First-principles data

## Ga3P2As [I-4m2]
MACE-MPA-0+D3(BJ) (machine-learned potential) results
G_VRH: 41.26 GPa
VRH Young's modulus: 106.2 GPa
elastic constant C11: 145.1 GPa
elastic constant C12: 38.54 GPa
elastic constant C13: 64.25 GPa
elastic constant C33: 120.9 GPa

## V2CrO6 [I-42m]
MACE-MPA-0 (machine-learned potential) results
lowest zone-centre optic mode frequency (negative when imaginary): 69.87 cm-1

## Al4NP2As [R3m]
GGA-PBE results
bulk modulus K: 86 GPa

## KInSe2 [I-42d]
GGA-PBE results
remark: without LO-TO splitting
highest optical phonon frequency at Γ: 209 cm-1

## Zr2GeO6 [I4/mmm]
DFT-LDA results
remark: doubtful: it includes the strain energy of another functional's geometry
E_form: -2.94 eV atom⁻¹

## niobium-tin [Pm-3m]
GGA-PBE results
atomic volume: 19.0 Å3/atom
experiment: Nb3Sn (Pm-3n): volume 18.33 Å³/atom (diffraction)

## TiVO4 [Pmn21]
revTPSS results
remark: doubtful: it includes the strain energy of another functional's geometry
E_form: -2.61 eV atom⁻¹

## CsRbMnF4 [Pna21]
PBE+U results
maximum atom-resolved spin moment: 4.630 μ_B